Simulation summary

r²SCAN gives Cr2V2O2(BO4)(PO4) (C2) a volume of 10.2 Å³/atom.

Measurements on MnFe2O4 (Fd-3m) find a volume of 10.96 Å³/atom (diffraction). r²SCAN+U+rVV10 predicts that MnFe2O4 (P-3m1) has a volume of 11.4 Å³/atom.

r²SCAN+rVV10 gives YMg2O2(PO4) (Cmc21) a volume of 11.4 Å³/atom.

r²SCAN gives Mg6Sc5Ti7S24 (P-3m1) a volume of 20.5 Å³/atom.